DFT results

HSE predicts that the (110) surface of Pt2Au (I4/mmm) (9.9 Å film) has a work function of 5.60 eV.
HSEsol gives a (100)-oriented MgMnP surface (P4/nmm) (7.4 Å thick layer) a work function of 4.19 eV.
GGA-PBEsol gives the (100) surface of Si7C (I-42m) (12.9 Å film) a work function of 4.82 eV.
HSE gives a (0001)-oriented Ta2NbCo9 surface (R-3m) (18.5 Å thick layer) (remark: doubtful) a work function of 4.99 eV.
r²SCAN gives a (110)-oriented Ti3Nb2Ru5 surface (P2/m) (5.6 Å thick layer) a work function of 3.79 eV.
MS1 gives a (001)-oriented Sc2InN surface (Cmcm) (4.5 Å thick layer) a work function of 3.14 eV.
GGA-PBEsol predicts that a (001) slab of Sr3Rh4Zn2 (approximately 8 Å thick, indexed in the ordered unit cell, with Pt on the outermost Rh sites) has a work function of 2.93 eV.
GGA-PBEsol gives the (10-10) surface of Ni2Si (P-62m) (11.1 Å film) a work function of 5.06 eV. Measurements on Ni2Si (Pnma) find a work function of 4.9 eV.
GGA-PBEsol predicts that a (110) slab of VFeGa (~10 Å thick, outermost Ga replaced by Al) has a work function of 4.76 eV.
DFT-LDA predicts that a (100)-oriented TaPt2Pd surface (Pmmn) (13.6 Å thick layer) has a work function of 5.35 eV.
PBEsol+SOC gives a (001)-oriented Ga2Al surface (P4/mmm) (12.2 Å thick layer) (remark: doubtful) a work function of 4.36 eV.
HSE gives a (11-20)-oriented Ti3VCN3 surface (R3m) (7.4 Å thick layer) a work function of 3.31 eV.
HISS gives a (100) slab of Ca3Mg2Zn2 (approximately 11 Å thick, indexed in the ordered unit cell, with Cd on the outermost Mg sites) a work function of 3.26 eV.
optPBE-vdW predicts that a (010)-oriented Ca3Al2Si2 surface (Immm) (11.1 Å thick layer) has a work function of 3.61 eV.
vdW-DF gives a (10-11) slab of Mg2LaAs2 (≈10-Å-thick layer, indices in the ordered crystal's lattice basis) a work function of 4.14 eV.
r²SCAN gives a (010)-oriented IrRh2In3 surface (Cmmm) (6.6 Å thick layer) a work function of 4.63 eV.
HSE predicts that the (10-11) surface of Cu3Ge (P63/mmc) (12.2 Å film) has a work function of 4.40 eV. Experiment gives Cu3Ge (ε1 (orthorhombic), Pmmn) a work function of 4.47 eV (film, epitaxial on c-plane sapphire, twinned, average over surface, KPFM).
HSE gives the (11-20) surface of SrPtSb (P-6m2) (9.0 Å film) a work function of 3.90 eV.
GGA-PBEsol gives a (100)-oriented SrAuCuGe2 surface (I-4m2) (4.3 Å thick layer) a work function of 3.70 eV.
GGA-PBEsol predicts that a (110)-oriented FeCo2 surface (C2/m) (13.6 Å thick layer) has a work function of 4.48 eV.
GGA-PBEsol gives the (100) surface of Mn4GaAl (Cmmm) (5.8 Å film) (remark: doubtful) a work function of 4.77 eV.
GGA-PBEsol gives a (010) slab of ScTiGe4 (approximately 9 Å thick, indexed in the ordered unit cell, with La on the outermost Sc sites) a work function of 3.84 eV.
HISS gives a (11-20)-oriented Hf3ZrC2N2 surface (R3m) (4.8 Å thick layer) a work function of 3.24 eV.
HISS gives the (100) surface of MnCo5Ga2 (I4/mmm) (6.0 Å film) (remark: doubtful) a work function of 4.43 eV.
GGA-PBEsol predicts that a (110) slab of IrCu (film thickness ca. 8 Å, Miller indices {110} in the underlying tetragonal lattice, Ni substitution at the outermost Cu positions) has a work function of 5.35 eV.
HISS+SOC gives a two-dimensional crystal of platinum ditelluride (PtTe2) (P63mc) (3 monolayers) (remark: doubtful) a work function of 4.31 eV. In the lab, PtTe2 (1T, P-3m1) shows a work function of 4.65 eV (single crystal, (001) face, ultraviolet photoelectron spectroscopy).
optB88-vdW predicts that a (11-20)-oriented SrInAlGe2 surface (P3m1) (6.5 Å thick layer) has a work function of 4.03 eV.
GGA-PBEsol predicts that a (111) slab of Mg3Ga (with a thickness of about 12 Å) has a work function of 3.79 eV.
HSE gives a (10-10)-oriented Sc3Ru2Ir surface (P-3m1) (3.9 Å thick layer) a work function of 2.65 eV.
GGA-PBEsol gives a (001)-oriented Al2VO5 surface (Cmcm) (4.8 Å thick layer) a work function of 3.70 eV.
r²SCAN predicts that the (111) surface of L12 TaRh3 (Pm-3m) (13.3 Å film) has a work function of 4.95 eV.
GGA-PBEsol gives a (10-10) slab of MgAl2B6 (approximately 14 Å in thickness, {11-20}-oriented with respect to the parent hexagonal axes) (remark: doubtful) a work function of 5.09 eV.